Simulation summary

When AsTe (No. 225) is calculated with r²SCAN+rVV10, harmonic, the min. optical phonon freq. at Γ (DFT-r2SCAN, neg. if imag.) is 148 cm-1, the r2SCAN wavenumber of the highest optical mode at Γ excluding the non-analytical term is 148 cm-1, the r2SCAN frequency of the softest cell-doubling mode (imaginary shown as negative) is 36 cm-1, the largest-magnitude imaginary frequency in the r2SCAN phonon spectrum (shown as negative, 0 if none) is 0 cm-1, the maximum phonon frequency (r2SCAN) is 162 cm-1 and the r²SCAN mean phonon frequency is 96 cm-1.
We ran r²SCAN, harmonic on Pb<sub>2</sub>Mg(BO<sub>3</sub>)<sub>2</sub> (No. 12) and found that its min. optical phonon freq. at Γ (DFT-r2SCAN, neg. if imag.) is 40 cm-1, its r2SCAN wavenumber of the highest optical mode at Γ excluding the non-analytical term is 1248 cm-1, its r2SCAN frequency of the softest cell-doubling mode (imaginary shown as negative) is -24 cm-1, its largest-magnitude imaginary frequency in the r2SCAN phonon spectrum (shown as negative, 0 if none) is -24 cm-1 and its maximum phonon frequency (r2SCAN) is 1339 cm-1.
When Cu<sub>6</sub>Al<sub>5</sub> (No. 65) is calculated with r²SCAN, harmonic, the min. optical phonon freq. at Γ (DFT-r2SCAN, neg. if imag.) is 54 cm-1, the r2SCAN wavenumber of the highest optical mode at Γ excluding the non-analytical term is 355 cm-1, the r2SCAN frequency of the softest cell-doubling mode (imaginary shown as negative) is 26 cm-1, the largest-magnitude imaginary frequency in the r2SCAN phonon spectrum (shown as negative, 0 if none) is 0 cm-1, the maximum phonon frequency (r2SCAN) is 367 cm-1 and the r²SCAN mean phonon frequency is 200 cm-1.
We ran harmonic phonons (r²SCAN, with PBEsol's Born charges) on Gd2MgO4 (Pnma) and found that its min. optical phonon freq. at Γ (DFT-r2SCAN, neg. if imag.) is 49 cm-1, its r2SCAN wavenumber of the highest optical mode at Γ excluding the non-analytical term is 678 cm-1, its r2SCAN frequency of the softest cell-doubling mode (imaginary shown as negative) is 33 cm-1, its largest-magnitude imaginary frequency in the r2SCAN phonon spectrum (shown as negative, 0 if none) is 0 cm-1, its maximum phonon frequency (r2SCAN) is 689 cm-1 and its r²SCAN mean phonon frequency is 303 cm-1.
When Ag<sub>2</sub>P<sub>2</sub>O<sub>7</sub> (No. 12) is calculated with harmonic phonons (r²SCAN, with PBEsol+U's Born charges), the min. optical phonon freq. at Γ (DFT-r2SCAN, neg. if imag.) is 71 cm-1, the r2SCAN wavenumber of the highest optical mode at Γ excluding the non-analytical term is 1097 cm-1, the r2SCAN frequency of the softest cell-doubling mode (imaginary shown as negative) is -53 cm-1, the largest-magnitude imaginary frequency in the r2SCAN phonon spectrum (shown as negative, 0 if none) is -53 cm-1 and the maximum phonon frequency (r2SCAN) is 1146 cm-1.
When BaCuInS<sub>3</sub> (No. 63) is calculated with r²SCAN, harmonic, the min. optical phonon freq. at Γ (DFT-r2SCAN, neg. if imag.) is 51 cm-1, the r2SCAN wavenumber of the highest optical mode at Γ excluding the non-analytical term is 282 cm-1, the r2SCAN frequency of the softest cell-doubling mode (imaginary shown as negative) is 30 cm-1, the largest-magnitude imaginary frequency in the r2SCAN phonon spectrum (shown as negative, 0 if none) is 0 cm-1, the maximum phonon frequency (r2SCAN) is 284 cm-1 and the r²SCAN mean phonon frequency is 155 cm-1.
When ZnCN<sub>2</sub> (No. 122) is calculated with r²SCAN, harmonic, the min. optical phonon freq. at Γ (DFT-r2SCAN, neg. if imag.) is 57 cm-1, the r2SCAN wavenumber of the highest optical mode at Γ excluding the non-analytical term is 2107 cm-1, the r2SCAN frequency of the softest cell-doubling mode (imaginary shown as negative) is 50 cm-1, the largest-magnitude imaginary frequency in the r2SCAN phonon spectrum (shown as negative, 0 if none) is 0 cm-1, the maximum phonon frequency (r2SCAN) is 2233 cm-1 and the r²SCAN mean phonon frequency is 566 cm-1.
When Ba1 N2 Ti1 (P4/nmm) is calculated with r²SCAN, harmonic, the min. optical phonon freq. at Γ (DFT-r2SCAN, neg. if imag.) is 81 cm-1, the r2SCAN wavenumber of the highest optical mode at Γ excluding the non-analytical term is 798 cm-1, the r2SCAN frequency of the softest cell-doubling mode (imaginary shown as negative) is 45 cm-1, the largest-magnitude imaginary frequency in the r2SCAN phonon spectrum (shown as negative, 0 if none) is 0 cm-1, the maximum phonon frequency (r2SCAN) is 820 cm-1 and the r²SCAN mean phonon frequency is 326 cm-1.
When Na<sub>3</sub>CuO<sub>2</sub> (No. 72) is calculated with r²SCAN, harmonic, the min. optical phonon freq. at Γ (DFT-r2SCAN, neg. if imag.) is 103 cm-1, the r2SCAN wavenumber of the highest optical mode at Γ excluding the non-analytical term is 535 cm-1, the r2SCAN frequency of the softest cell-doubling mode (imaginary shown as negative) is 67 cm-1, the largest-magnitude imaginary frequency in the r2SCAN phonon spectrum (shown as negative, 0 if none) is 0 cm-1, the maximum phonon frequency (r2SCAN) is 599 cm-1 and the r²SCAN mean phonon frequency is 256 cm-1.
When ZnBeTe<sub>2</sub> (No. 122) is calculated with r²SCAN+rVV10, harmonic, the min. optical phonon freq. at Γ (DFT-r2SCAN, neg. if imag.) is 69 cm-1, the r2SCAN wavenumber of the highest optical mode at Γ excluding the non-analytical term is 473 cm-1, the r2SCAN frequency of the softest cell-doubling mode (imaginary shown as negative) is 53 cm-1, the largest-magnitude imaginary frequency in the r2SCAN phonon spectrum (shown as negative, 0 if none) is 0 cm-1, the maximum phonon frequency (r2SCAN) is 473 cm-1 and the r²SCAN mean phonon frequency is 203 cm-1.
When Bi<sub>2</sub>SiO<sub>5</sub> (No. 36) is calculated with r²SCAN+rVV10, harmonic, the min. optical phonon freq. at Γ (DFT-r2SCAN, neg. if imag.) is 58 cm-1, the r2SCAN wavenumber of the highest optical mode at Γ excluding the non-analytical term is 1042 cm-1, the r2SCAN frequency of the softest cell-doubling mode (imaginary shown as negative) is 28 cm-1, the largest-magnitude imaginary frequency in the r2SCAN phonon spectrum (shown as negative, 0 if none) is 0 cm-1, the maximum phonon frequency (r2SCAN) is 1085 cm-1 and the r²SCAN mean phonon frequency is 370 cm-1.
When CaAl2O4 (P21/m) is calculated with r²SCAN, harmonic, the min. optical phonon freq. at Γ (DFT-r2SCAN, neg. if imag.) is 157 cm-1, the r2SCAN wavenumber of the highest optical mode at Γ excluding the non-analytical term is 756 cm-1, the r2SCAN frequency of the softest cell-doubling mode (imaginary shown as negative) is 76 cm-1, the largest-magnitude imaginary frequency in the r2SCAN phonon spectrum (shown as negative, 0 if none) is 0 cm-1, the maximum phonon frequency (r2SCAN) is 843 cm-1 and the r²SCAN mean phonon frequency is 444 cm-1.
We ran r²SCAN, harmonic on Mg<sub>4</sub>Al<sub>3</sub>Cr<sub>4</sub>SbS<sub>16</sub> (No. 10) (element: Sb) and found that its min. optical phonon freq. at Γ (DFT-r2SCAN, neg. if imag.) is 70 cm-1, its r2SCAN wavenumber of the highest optical mode at Γ excluding the non-analytical term is 413 cm-1, its r2SCAN frequency of the softest cell-doubling mode (imaginary shown as negative) is 52 cm-1, its largest-magnitude imaginary frequency in the r2SCAN phonon spectrum (shown as negative, 0 if none) is 0 cm-1, its maximum phonon frequency (r2SCAN) is 428 cm-1 and its r²SCAN mean phonon frequency is 251 cm-1.
When CaCu<sub>2</sub>O<sub>4</sub> (No. 88) is calculated with r²SCAN, harmonic, the min. optical phonon freq. at Γ (DFT-r2SCAN, neg. if imag.) is 172 cm-1, the r2SCAN wavenumber of the highest optical mode at Γ excluding the non-analytical term is 688 cm-1, the r2SCAN frequency of the softest cell-doubling mode (imaginary shown as negative) is 98 cm-1, the largest-magnitude imaginary frequency in the r2SCAN phonon spectrum (shown as negative, 0 if none) is 0 cm-1, the maximum phonon frequency (r2SCAN) is 691 cm-1 and the r²SCAN mean phonon frequency is 375 cm-1.
When Ti2Pd3 (Cmcm) is calculated with r²SCAN, harmonic, the min. optical phonon freq. at Γ (DFT-r2SCAN, neg. if imag.) is 70 cm-1, the r2SCAN wavenumber of the highest optical mode at Γ excluding the non-analytical term is 269 cm-1, the r2SCAN frequency of the softest cell-doubling mode (imaginary shown as negative) is 37 cm-1, the largest-magnitude imaginary frequency in the r2SCAN phonon spectrum (shown as negative, 0 if none) is 0 cm-1, the maximum phonon frequency (r2SCAN) is 285 cm-1 and the r²SCAN mean phonon frequency is 154 cm-1.
We ran r²SCAN, harmonic on Ni<sub>2</sub>Si<sub>3</sub> (No. 194) and found that its min. optical phonon freq. at Γ (DFT-r2SCAN, neg. if imag.) is 104 cm-1, its r2SCAN wavenumber of the highest optical mode at Γ excluding the non-analytical term is 383 cm-1, its r2SCAN frequency of the softest cell-doubling mode (imaginary shown as negative) is 62 cm-1, its largest-magnitude imaginary frequency in the r2SCAN phonon spectrum (shown as negative, 0 if none) is 0 cm-1, its maximum phonon frequency (r2SCAN) is 425 cm-1 and its r²SCAN mean phonon frequency is 269 cm-1.
When Mo<sub>24</sub>Si<sub>7</sub>P (No. 204) (element: P) is calculated with r²SCAN, harmonic, the min. optical phonon freq. at Γ (DFT-r2SCAN, neg. if imag.) is 133 cm-1, the r2SCAN wavenumber of the highest optical mode at Γ excluding the non-analytical term is 351 cm-1, the r2SCAN frequency of the softest cell-doubling mode (imaginary shown as negative) is 84 cm-1, the largest-magnitude imaginary frequency in the r2SCAN phonon spectrum (shown as negative, 0 if none) is 0 cm-1, the maximum phonon frequency (r2SCAN) is 355 cm-1 and the r²SCAN mean phonon frequency is 227 cm-1.
When Zr5RuSb3 (P63/mcm) is calculated with r²SCAN, harmonic, the min. optical phonon freq. at Γ (DFT-r2SCAN, neg. if imag.) is -38 cm-1, the r2SCAN wavenumber of the highest optical mode at Γ excluding the non-analytical term is 251 cm-1, the r2SCAN frequency of the softest cell-doubling mode (imaginary shown as negative) is -61 cm-1, the largest-magnitude imaginary frequency in the r2SCAN phonon spectrum (shown as negative, 0 if none) is -61 cm-1 and the maximum phonon frequency (r2SCAN) is 252 cm-1.
When YNiSi<sub>2</sub> (No. 63) is calculated with r²SCAN, harmonic, the min. optical phonon freq. at Γ (DFT-r2SCAN, neg. if imag.) is 124 cm-1, the r2SCAN wavenumber of the highest optical mode at Γ excluding the non-analytical term is 423 cm-1, the r2SCAN frequency of the softest cell-doubling mode (imaginary shown as negative) is 70 cm-1, the largest-magnitude imaginary frequency in the r2SCAN phonon spectrum (shown as negative, 0 if none) is 0 cm-1, the maximum phonon frequency (r2SCAN) is 423 cm-1 and the r²SCAN mean phonon frequency is 237 cm-1.
When LiH5C3O4 (P21/c) is calculated with r²SCAN+rVV10, harmonic, the min. optical phonon freq. at Γ (DFT-r2SCAN, neg. if imag.) is -48 cm-1, the r2SCAN wavenumber of the highest optical mode at Γ excluding the non-analytical term is 3135 cm-1, the r2SCAN frequency of the softest cell-doubling mode (imaginary shown as negative) is -42 cm-1, the largest-magnitude imaginary frequency in the r2SCAN phonon spectrum (shown as negative, 0 if none) is -48 cm-1 and the maximum phonon frequency (r2SCAN) is 3232 cm-1.
When Ba<sub>3</sub>In<sub>4</sub>Bi<sub>4</sub> (No. 71) is calculated with r²SCAN+rVV10, harmonic, the min. optical phonon freq. at Γ (DFT-r2SCAN, neg. if imag.) is -7 cm-1, the r2SCAN wavenumber of the highest optical mode at Γ excluding the non-analytical term is 111 cm-1, the r2SCAN frequency of the softest cell-doubling mode (imaginary shown as negative) is -7 cm-1 and the maximum phonon frequency (r2SCAN) is 115 cm-1.
Experiment gives SiC (3-layer polytype, F-43m) a highest zone-centre phonon of 795 cm⁻¹ (Raman). When 27R-SiC is calculated with r²SCAN, harmonic, the min. optical phonon freq. at Γ (DFT-r2SCAN, neg. if imag.) is 103 cm-1, the r2SCAN wavenumber of the highest optical mode at Γ excluding the non-analytical term is 963 cm-1, the r2SCAN frequency of the softest cell-doubling mode (imaginary shown as negative) is 53 cm-1, the largest-magnitude imaginary frequency in the r2SCAN phonon spectrum (shown as negative, 0 if none) is 0 cm-1, the maximum phonon frequency (r2SCAN) is 978 cm-1 and the r²SCAN mean phonon frequency is 602 cm-1.
We ran r²SCAN, harmonic on Ba3SiO5 (I4/mcm) and found that its min. optical phonon freq. at Γ (DFT-r2SCAN, neg. if imag.) is 43 cm-1, its r2SCAN wavenumber of the highest optical mode at Γ excluding the non-analytical term is 899 cm-1, its r2SCAN frequency of the softest cell-doubling mode (imaginary shown as negative) is 38 cm-1, its largest-magnitude imaginary frequency in the r2SCAN phonon spectrum (shown as negative, 0 if none) is 0 cm-1, its maximum phonon frequency (r2SCAN) is 955 cm-1 and its r²SCAN mean phonon frequency is 307 cm-1.
We ran r²SCAN, harmonic on Ti<sub>3</sub>SiN<sub>2</sub> (No. 194) and found that its min. optical phonon freq. at Γ (DFT-r2SCAN, neg. if imag.) is 93 cm-1, its r2SCAN wavenumber of the highest optical mode at Γ excluding the non-analytical term is 593 cm-1, its r2SCAN frequency of the softest cell-doubling mode (imaginary shown as negative) is 54 cm-1, its largest-magnitude imaginary frequency in the r2SCAN phonon spectrum (shown as negative, 0 if none) is 0 cm-1, its maximum phonon frequency (r2SCAN) is 606 cm-1 and its r²SCAN mean phonon frequency is 361 cm-1.
When Ca<sub>3</sub>AsN (No. 62) is calculated with r²SCAN, harmonic, the min. optical phonon freq. at Γ (DFT-r2SCAN, neg. if imag.) is 41 cm-1, the r2SCAN wavenumber of the highest optical mode at Γ excluding the non-analytical term is 501 cm-1, the r2SCAN frequency of the softest cell-doubling mode (imaginary shown as negative) is 37 cm-1, the largest-magnitude imaginary frequency in the r2SCAN phonon spectrum (shown as negative, 0 if none) is 0 cm-1, the maximum phonon frequency (r2SCAN) is 502 cm-1 and the r²SCAN mean phonon frequency is 214 cm-1.
When Mg<sub>3</sub>Ni<sub>4</sub>Si<sub>4</sub>N<sub>3</sub> (No. 139) is calculated with r²SCAN, harmonic, the min. optical phonon freq. at Γ (DFT-r2SCAN, neg. if imag.) is 72 cm-1, the r2SCAN wavenumber of the highest optical mode at Γ excluding the non-analytical term is 1011 cm-1, the r2SCAN frequency of the softest cell-doubling mode (imaginary shown as negative) is -87 cm-1, the largest-magnitude imaginary frequency in the r2SCAN phonon spectrum (shown as negative, 0 if none) is -87 cm-1 and the maximum phonon frequency (r2SCAN) is 1012 cm-1.
We ran r²SCAN, harmonic on Zr<sub>5</sub>Pt<sub>3</sub> (No. 193) and found that its min. optical phonon freq. at Γ (DFT-r2SCAN, neg. if imag.) is 13 cm-1, its r2SCAN wavenumber of the highest optical mode at Γ excluding the non-analytical term is 264 cm-1, its r2SCAN frequency of the softest cell-doubling mode (imaginary shown as negative) is 25 cm-1, its largest-magnitude imaginary frequency in the r2SCAN phonon spectrum (shown as negative, 0 if none) is 0 cm-1, its maximum phonon frequency (r2SCAN) is 264 cm-1 and its r²SCAN mean phonon frequency is 118 cm-1.
We ran r²SCAN+rVV10, harmonic on InSbSe (No. 62) and found that its min. optical phonon freq. at Γ (DFT-r2SCAN, neg. if imag.) is 28 cm-1, its r2SCAN wavenumber of the highest optical mode at Γ excluding the non-analytical term is 220 cm-1, its r2SCAN frequency of the softest cell-doubling mode (imaginary shown as negative) is 17 cm-1, its largest-magnitude imaginary frequency in the r2SCAN phonon spectrum (shown as negative, 0 if none) is 0 cm-1, its maximum phonon frequency (r2SCAN) is 220 cm-1 and its r²SCAN mean phonon frequency is 121 cm-1.
We ran r²SCAN, harmonic on Eu<sub>3</sub>InO (No. 221) and found that its min. optical phonon freq. at Γ (DFT-r2SCAN, neg. if imag.) is 62 cm-1, its r2SCAN wavenumber of the highest optical mode at Γ excluding the non-analytical term is 237 cm-1, its r2SCAN frequency of the softest cell-doubling mode (imaginary shown as negative) is 9 cm-1, its largest-magnitude imaginary frequency in the r2SCAN phonon spectrum (shown as negative, 0 if none) is 0 cm-1, its maximum phonon frequency (r2SCAN) is 316 cm-1 and its r²SCAN mean phonon frequency is 118 cm-1.
We ran r²SCAN, harmonic on BaPd<sub>3</sub>Hg<sub>2</sub> (No. 191) (element: Ba) and found that its min. optical phonon freq. at Γ (DFT-r2SCAN, neg. if imag.) is -10 cm-1, its r2SCAN wavenumber of the highest optical mode at Γ excluding the non-analytical term is 184 cm-1, its r2SCAN frequency of the softest cell-doubling mode (imaginary shown as negative) is -12 cm-1, its largest-magnitude imaginary frequency in the r2SCAN phonon spectrum (shown as negative, 0 if none) is -12 cm-1 and its maximum phonon frequency (r2SCAN) is 192 cm-1.
We ran harmonic phonons (r²SCAN, with PBEsol+U's Born charges) on Zn<sub>15</sub>RhO<sub>16</sub> (No. 8) and found that its min. optical phonon freq. at Γ (DFT-r2SCAN, neg. if imag.) is 67 cm-1, its r2SCAN wavenumber of the highest optical mode at Γ excluding the non-analytical term is 552 cm-1, its r2SCAN frequency of the softest cell-doubling mode (imaginary shown as negative) is 54 cm-1, its largest-magnitude imaginary frequency in the r2SCAN phonon spectrum (shown as negative, 0 if none) is 0 cm-1, its maximum phonon frequency (r2SCAN) is 558 cm-1 and its r²SCAN mean phonon frequency is 312 cm-1.
When CaMg<sub>3</sub>Si<sub>4</sub>O<sub>12</sub> (No. 5) is calculated with r²SCAN, harmonic, the min. optical phonon freq. at Γ (DFT-r2SCAN, neg. if imag.) is 119 cm-1, the r2SCAN wavenumber of the highest optical mode at Γ excluding the non-analytical term is 1056 cm-1, the r2SCAN frequency of the softest cell-doubling mode (imaginary shown as negative) is 68 cm-1, the largest-magnitude imaginary frequency in the r2SCAN phonon spectrum (shown as negative, 0 if none) is 0 cm-1, the maximum phonon frequency (r2SCAN) is 1139 cm-1 and the r²SCAN mean phonon frequency is 489 cm-1.